DFT results

nevskite (BiSe) [P-3m1] | vdW-DF-C09 | E$_{form}$: -0.4 eV/atom; vs measured: formation enthalpy = -44 kJ/mol (298.15 K, solution calorimetry)
LaMn$_4$Al$_8$ [#139], under biaxial strain of -0.75% in the (001) plane | MACE-MPA-0 (machine-learned potential) | ΔE vs. the undeformed cell: 1.288 meV atom⁻¹ | mean in-plane stress (negative in compression): -1.769 GPa
Ge2SbInTe5 [P3m1] | PET-OMat-S (machine-learned potential) (remark: doubtful: it includes the strain energy of another functional's geometry) | E$_{form}$: -0.1 eV/atom
CoPS$_3$ [#5] | LDA (remark: not the ground state; doubtful) | largest local spin magnetic moment μ$_{spin}$: 0.000 μ_B; vs measured: CoPS3 (monoclinic layered van der Waals, C2/m): ordered moment = 3.4 μB (for Co, neutron diffraction)
CdZnS2 [P3m1] | PBE | compression modulus: 59 GPa
B5P3As2 [R3m], +3% uniaxial strain along [0001] | GFN1-xTB (tight binding) | calculated energy gap: 1.7 eV
TiO$_2$(B), under biaxial strain of +2.4% in the (001) plane | AM05 (remark: doubtful) | directionally averaged hole effective mass (harmonic mean): 4.180 m₀; vs measured: unstrained TiO2 (anatase, I41/amd): hole mass = 0.8 m_e
PtNi3PbSi [P3m1] | vdW-DF2 | density of states within about 0.4 eV of the Fermi energy: 0.563 states/eV per atom
GeSiCSn [#6], under biaxial strain of -0.5% in the (010) plane | LAK | density of states within about 0.2 eV of the Fermi energy: 0.280 states/eV per atom
Li$_2$AuP [#194], under biaxial strain of +2.4% in the (0001) plane | LDA | density of states within about 0.2 eV of the Fermi energy: 0.073 states/eV per atom
PdPt$_3$Ge$_4$ [#6], under biaxial strain of +1.5% in the (010) plane | PET-OMAD-S (machine-learned potential) | average volume per atom: 16 Å3/atom
BaSnHf$_2$O$_6$ [#123] | WC | calculated energy gap: 3.1 eV
NiPtAg$_2$Co$_4$ [#123] | vdW-DF | calculated energy gap: 0.0 eV
t-ZrO$_2$ | PBEsol | average volume per atom: 11 Å3/atom; vs measured: volume = 11.16 Å³/atom (diffraction)
WMoTe4 [P21/m], -2.4% uniaxial strain along [010] | PBE+D3(BJ) | average volume per atom: 24 Å3/atom
WC-type MoC | PET-MAD-S 1.6 (machine-learned potential) | average volume per atom: 10 Å3/atom
stishovite (SiO$_2$) | PBE | average volume per atom: 8 Å3/atom; vs measured: volume = 7.77 Å³/atom (diffraction)
Li$_3$LaBi$_2$ [#164], under biaxial strain of -2% in the (0001) plane | PBEsol | wavenumber of the lowest-lying optical phonon at the Brillouin zone centre (negative if imaginary): 64.61 cm-1
CsInO$_2$ [#194], at a pressure of 8 GPa | LDA | calculated energy gap: 2.6 eV
ZrTi$_3$Nb$_2$N$_6$ [#123] | r²SCAN | a: 3.096 Å | c-axis length: 13.05 Å | mass density: 6.700 g/cc | mean nearest-neighbour distance: 2.120 Å | shortest Nb–X distance (X in the first shell): 2.129 Å | longest Nb–neighbour distance in the first coordination sphere: 2.333 Å
BaCaMn$_2$Bi$_4$ [#99], under biaxial strain of +1% in the (100) plane | PBE (remark: not the ground state) | magnetization M: 1.0 Bohr magnetons per atom
GeBi$_2$Sb$_2$Te$_7$ [#156], -2.4% (0001) biaxial strain, out-of-plane dimension fixed | rev-vdW-DF2 | ΔE vs. the undeformed cell: 11.69 meV atom⁻¹ | mean in-plane stress (negative in compression): -2.527 GPa
Ru$_2$CoPtSi$_8$ [#160] | PBEsol | mass density: 6.528 g/cc | mean nearest-neighbour distance: 2.372 Å | a: 3.801 Å | c-axis length: 41.52 Å | mean Pt-site bond distance (CN = 8): 2.497 Å
ScGe$_2$SbS$_5$, ultrathin sheet | r²SCAN (remark: doubtful) | ionization energy: 6.6 eV